Computed values

Crystal & Symmetry & System & Functional & Remark & Result & expt. \\
\hline
tetragonal intermetallic Pt4Ag & I4/m, tetragonal & - & r2SCAN & - & lowest optical phonon at the zone centre (negative if imaginary) 95.07 cm⁻¹ & - \\
TiP-type AsZr & - & 5 GPa & r2SCAN & - & volume 19.7 Å³ per atom & AsZr (P63/mmc) at ambient pressure: volume = 20.16 Å³/atom (diffraction) \\
AgIn2Sn2 & Fmm2 & - & LDA & - & theoretical band gap 0.00 eV & - \\
tetragonal intermetallic LaNiAl3 & I-4m2, tetragonal & - & AM05 & doubtful: it includes the strain energy of another functional's geometry & formation energy -0.39 eV per atom & - \\
monoclinic CdCu2GeSSe3 & Cm, monoclinic & 3 GPa & PBEsol & doubtful: the gap is so narrow that the bands may be crossed or inverted & theoretical band gap 0.07 eV & - \\
Sr4N2HI & R-3m & - & PET-OMat-S (machine-learned potential) & - & shear modulus (Hill average) 27.00 GPa; Young's modulus (Hill average) 65.19 GPa; elastic constant C11 85.20 GPa; elastic constant C12 24.27 GPa; elastic constant C13 14.48 GPa; elastic constant C33 63.10 GPa & - \\
tetragonal KGaS2 (potassium gallium sulfide) & I4/mcm, tetragonal & - & r2SCAN & - & volume 23.2 Å³ per atom & - \\
tetragonal intermetallic TiMoNiAu & P4mm, tetragonal & - & LAK & - & formation energy -0.07 eV per atom & - \\